Computed values

orthorhombic Ni₆Pd₂SbSn₃ in Pmm2, +0.5% uniaxial strain along [001] | r²SCAN+rVV10 | mean atomic volume 16 Å3/atom
rhombohedral CdSe₄TeZn₄ in R3m, -1% biaxial strain in the (0001) plane | HSE | mean atomic volume 25 Å3/atom
tetragonal Al₂Ba₂O₅ in P4/mmm, at 5 GPa | r²SCAN | mean atomic volume 13 Å3/atom
rhombohedral C₆F₁₅P in R3̄, at 6 GPa | HSE06+D3 | mean atomic volume 10 Å3/atom; vs experiment: C6F15P (R-3) at ambient pressure: volume = 12.85 Å³/atom (100 K, diffraction)
orthorhombic N₆TaTiZr₄ in Amm2, -2% biaxial strain in the (100) plane | GGA-PBEsol | mean atomic volume 11 Å3/atom
monoclinic C₁₆H₁₀ZnN₄S₄ in C2 | r²SCAN+D3(BJ) | mean atomic volume 12 Å3/atom
tetragonal Br₂O₆Sb₄Sr in I4/mmm | HSE06+D3(BJ) | mean atomic volume 17 Å3/atom
monoclinic NbS₄Ta in Pc | rev-vdW-DF2 | mean atomic volume 19 Å3/atom
triclinic C₉H₄Cl₃IO in P1̄, at 1.5 GPa | rVV10 | mean atomic volume 14 Å3/atom; vs experiment: C9H4Cl3IO (P-1) at ambient pressure: volume = 15.76 Å³/atom (296 K, diffraction)
monoclinic CaCl₄Mn in P2/m | LDA | mean atomic volume 23 Å3/atom
tetragonal MoO₄Pb₂ in I4/mmm | PET-MAD-S 1.6 (machine-learned potential) | mean atomic volume 14 Å3/atom
BaZn7O8 in P3m1 | MACE-MPA-0 (machine-learned potential) | mean atomic volume 14 Å3/atom
orthorhombic CdFeMn in Pnma | r²SCAN | mean atomic volume 16 Å3/atom
monoclinic O₆Ta₂Zn in C2, +1.2% biaxial strain in the (001) plane | GGA-PBEsol | mean atomic volume 13 Å3/atom; vs experiment: unstrained O6Ta2Zn (Pbcn): volume = 11.32 Å³/atom (diffraction)
rhombohedral AcBiCd₂O₆ in R3, -2.4% biaxial strain in the (0001) plane | r²SCAN | mean atomic volume 15 Å3/atom
CsLaPb2O6 in P4/mmm | r²SCAN | mean atomic volume 16 Å3/atom
tetragonal Cl₅Cs₂In in P4/mmm | HSE | mean atomic volume 37 Å3/atom
Sr2HfSnO6 in C2/m, at 10 GPa | r²SCAN | mean atomic volume 13 Å3/atom
tetragonal BaO₃Zr in I4/mcm | MACE-MPA-0 (machine-learned potential) | mean atomic volume 15 Å3/atom; vs experiment: BaO3Zr (Pm-3m): volume = 14.73 Å³/atom (diffraction)
monoclinic AuCo₂In₄Ti₄ in P2/m | r²SCAN | mean atomic volume 17 Å3/atom
cubic Fe₄InTi in F4̄3m | MACE-MPA-0 (machine-learned potential) | mean atomic volume 14 Å3/atom
In6P3AsSb2 in P3m1, +1% uniaxial strain along [0001] | GGA-PBEsol | mean atomic volume 29 Å3/atom
monoclinic C₁₈H₁₀Cl₂N₂O₄ in P2₁/c | rVV10 (remark: doubtful: the cell isn't fully relaxed) | mean atomic volume 10 Å3/atom; vs experiment: volume = 10.73 Å³/atom (300 K, diffraction)
monoclinic KOTl in C2/m, +1.6% uniaxial strain along [100] | vdW-DF | mean atomic volume 26 Å3/atom; vs experiment: unstrained KOTl (C2/m): volume = 23.41 Å³/atom (diffraction)
cubic FeGa₄Mn₄Ni₄Ru₃ in P4̄3m, +1.5% uniaxial strain along [111] | r²SCAN | mean atomic volume 13 Å3/atom
Nb2IrGa3 in R-3m | GGA-PBEsol | mean atomic volume 15 Å3/atom
SnGe4S3Te2 in R3m, +0.8% biaxial strain in the (0001) plane | r²SCAN | mean atomic volume 25 Å3/atom
Y4GeBiSe2 in Imma, -1% biaxial strain in the (001) plane | GGA-PBEsol | mean atomic volume 25 Å3/atom
KAg2SbCl6 in R3 | GGA-PBEsol | mean atomic volume 29 Å3/atom
Sn in Pm-3n | GGA-PBEsol | mean atomic volume 27 Å3/atom; vs experiment: Sn (I41/amd): volume = 27.06 Å³/atom (298 K, diffraction)
triclinic C₁₄H₁₄Cl₂N₂OZn in P1̄, at 3 GPa | r²SCAN+D3(BJ) | mean atomic volume 9 Å3/atom; vs experiment: C14H14Cl2N2OZn (P-1) at ambient pressure: volume = 11.29 Å³/atom (293 K, diffraction)
fluorite CaF₂, -1.5% biaxial strain in the (110) plane | HSE | mean atomic volume 13 Å3/atom; vs experiment: unstrained CaF2 (Fm-3m): volume = 13.58 Å³/atom (diffraction)